## BaK (Cmcm, #63)
DFT-PBE results
energy of formation: 0.10 eV per atom

## WCrCa2O6 (P-1, #2)
r2SCAN+U results
energy of formation: -2.77 eV per atom

## Ti4K2F13 (Fmmm, #69)
r2SCAN+U results
energy of formation: -3.49 eV per atom

## NaMnFeO3 (P3m1)
r2SCAN+U results
energy of formation: -1.81 eV per atom

## MgSc2S4 (Fd-3m), no spin
DFT-PBE results
energy of formation: -1.81 eV per atom

## PdCoLiF6 (R3, #146)
r2SCAN+U results
energy of formation: -2.13 eV per atom

## Nb7Hf3 (C2/m, #12), spin-restricted
DFT-r2SCAN results
energy of formation: 0.04 eV per atom

## Cr3Ta3BP2 (P-62m, #189)
DFT-r2SCAN results
energy of formation: -0.62 eV per atom

## KIrSn4 (I4/mcm)
DFT-r2SCAN results
energy of formation: -0.23 eV per atom

## AlO2H (Pnnm)
DFT-PBE results
energy of formation: -2.23 eV per atom
experiment: Al2O3(H2O) (boehmite, Cmcm): formation enthalpy = -1974.8 kJ/mol, or -2.5584 eV/atom (298 K)

## MnCdI4 (Cm, #8)
r2SCAN+rVV10 results
energy of formation: -0.71 eV per atom

## Ga4Hf (I4/mmm, #139)
DFT-PBE results
energy of formation: -0.29 eV per atom

## LiTl2Br6 (P-1)
DFT-r2SCAN results
energy of formation: -0.85 eV per atom

## HgCuMgSc (F-43m, #216)
DFT-r2SCAN results
energy of formation: -0.30 eV per atom

## GaZnSc6 (Amm2, #38)
DFT-r2SCAN results
energy of formation: -0.27 eV per atom

## CoFeMn4Ge4 (Pmm2, #25)
DFT-r2SCAN results
energy of formation: -0.13 eV per atom

## LiH5TeO6 (P1, #1)
r2SCAN+rVV10 results
energy of formation: -1.21 eV per atom

## AgCs5As2 (R-3m, #166)
r2SCAN+rVV10 results
energy of formation: -0.49 eV per atom

## Li3CsS2 (C2/m, #12)
DFT-r2SCAN results
energy of formation: -1.42 eV per atom

## HoNbRu4Ge2 (I41/amd)
DFT-PBE results
energy of formation: -0.42 eV per atom

## Ta2CuTlS4 (R3m, #160)
r2SCAN+rVV10 results
energy of formation: -0.98 eV per atom

## Ir3TmB2 (P6/mmm, #191)
DFT-PBE results
energy of formation: -0.68 eV per atom

## RbAuTe (P63/mmc)
HSEsol results
energy of formation: -0.72 eV per atom

## CuNiO5S (C2/c, #15)
r2SCANh results
energy of formation: -1.30 eV per atom

## CaMnGe (P4/nmm)
DFT-r2SCAN results
energy of formation: -0.62 eV per atom

## Be3PtMn2 (P6_3/mmc, #194)
DFT-r2SCAN results
energy of formation: -0.47 eV per atom

## ZnCs2BrF3 (Pnma, #62)
r2SCAN+rVV10 results
energy of formation: -2.54 eV per atom

## Ti2N2IBr (Pmmn, #59)
DFT-r2SCAN results
energy of formation: -1.48 eV per atom

## LiBC3 (Cmmm)
DFT-r2SCAN results
energy of formation: -0.19 eV per atom

## TaTiLuB6 (P6mm, #183), spin-restricted
DFT-r2SCAN results
energy of formation: -0.92 eV per atom

## Zr2Cu (I4/mmm)
DFT-r2SCAN results
energy of formation: -0.13 eV per atom
experiment: formation enthalpy = -33 kJ/mol (by calorimetry)

## NbBaO3Br (I4mm, #107)
r2SCAN+rVV10 results
energy of formation: -2.83 eV per atom